First-principles data

We ran GGA-PBEsol on α-iron and found that its average volume per atom is 10.9 Å3/atom. In the lab, Fe (Im-3m) shows a volume of 11.73 Å³/atom (diffraction). We ran PET-OMat-S (machine-learned potential) on Pd4S (space group P-421c) and found that its average volume per atom is 15.2 Å3/atom. We ran GGA-PBE on TaNb2C3 (space group Immm) and found that its average volume per atom is 11.3 Å3/atom. When N3TiZr2 (space group C2/m) (C2/m order with 44% unlike pairs) is calculated with PET-OMat-S (machine-learned potential), the average volume per atom is 11.3 Å3/atom.